compound, symmetry, case, experiment, functional, remark, volume [Å³/atom]
indium iron oxide InFeO3, R-3c, -, "InFeO3 (P63/mmc): volume = 11.67 Å³/atom (296 K, diffraction)", SevenNet-0 (machine-learned potential), -, 11.7
strontium aluminum hafnium oxide SrAl6HfO12, C2, -, -, GGA-PBE, -, 12.7
InAgCu2 intermetallic, P-3m1, -, -, GGA-PBEsol, -, 15.7
ordered Cs2Hf0.5Ti0.5Cl6, R-3m, -, -, PET-OMat-S (machine-learned potential), -, 33.7
MnTe (manganese monotelluride), Cmcm, -, MnTe (P63/mmc): volume = 25.25 Å³/atom (diffraction), GGA-PBEsol, doubtful, 21.7
Cd5MnS5Se, P3m1, at 0.5 GPa, -, r2SCAN+rVV10, -, 24.8
WSiC2, Pm, -, -, GGA-PBE, -, 11.8
potassium indium sulfide KInS2, R-3m, "biaxial ε∥ = +0.75%, (0001) plane", unstrained KInS2 (C2/c): volume = 27.91 Å³/atom (diffraction), GGA-PBEsol, -, 23.8
NdLa intermetallic, R-3m, "biaxial ε∥ = +0.75%, (0001) plane", -, GGA-PBE, -, 35.9
ZnSnO2, P4mm, at 1 GPa, -, PET-OMat-S+D3(BJ) (machine-learned potential), -, 15.8
Rh2O3, R-3c, +0.5% biaxial strain in the (10-10) plane, -, GGA-PBEsol, -, 10.6
η-Hf3N2, R-3m, -, -, GGA-PBE, -, 14.0